{"compound": "ZrTi3Si4", "space_group": "Pmm2", "method": "PBE", "enthalpy of formation [eV/atom]": -0.51}
{"compound": "Ag2ZnSiS4", "space_group": "P-3m1", "observed": "Ag2ZnSiS4 (Pc): optical gap = 3.28 eV (at an unstated temperature, by diffuse reflectance spectroscopy)", "method": "PBE+D3(BJ)", "calculated band gap [eV]": 0.00}